InAl3As2Sb2 in R3m, -1.5% biaxial strain in the (0001) plane | PET-OMAD-S (machine-learned potential) | volume: 26.7 Å³ per atom
RuPSe in P2_1/c, #14, under 12 GPa | PBEsol | volume: 15.1 Å³ per atom
lithium thioantimonate in I-42m, #121 | r2SCAN | volume: 21.8 Å³ per atom
AgCu2AsTe4 in I-42m, #121 | r2SCAN | volume: 28.0 Å³ per atom
Co6Zn3Si2Ge in Cmmm, #65, +2% biaxial strain parallel to (001) | HSE06 | volume: 11.2 Å³ per atom
CaTi2Cu3 in P4/mmm, #123 | PBEsol | volume: 16.0 Å³ per atom
Hf2ZrS4Se2 in Cm, #8 | MACE-MPA-0+D3(BJ) (machine-learned potential) | volume: 22.5 Å³ per atom
CsO4I in I4_1/amd, #141 | SG4 | volume: 23.0 Å³ per atom; vs experiment: CsO4I (Pnma): volume 21.20 Å³/atom (diffraction)
Sc2HfIn3 in P4/mmm, #123 | vdW-DF3-opt1 | volume: 21.3 Å³ per atom
Sn2SiC in P3m1, #156 | HSE06 | volume: 21.2 Å³ per atom
Ba2LaRuO6 in P-1, +0.5% biaxial strain in the (100) plane | PBEsol (remark: not the ground state) | volume: 15.4 Å³ per atom; vs experiment: unstrained Ba2LaRuO6 (P-1): volume 15.59 Å³/atom (diffraction)
hafnium lead carbide MAX phase, -1.5% biaxial strain parallel to (0001) | PBEsol | volume: 17.3 Å³ per atom
RbKO in R-3m, #166 | AM05 | volume: 23.4 Å³ per atom
InB4N3As2 in R3m, #160 | HSE12 | volume: 10.8 Å³ per atom
α-aluminum fluoride in R-3c, #167 | r2SCAN | volume: 10.7 Å³ per atom; vs experiment: volume 10.90 Å³/atom (diffraction)
rock-salt zirconium carbide in Fm-3m, #225 | PBEsol | volume: 12.7 Å³ per atom; vs experiment: volume 12.98 Å³/atom (298 K, diffraction)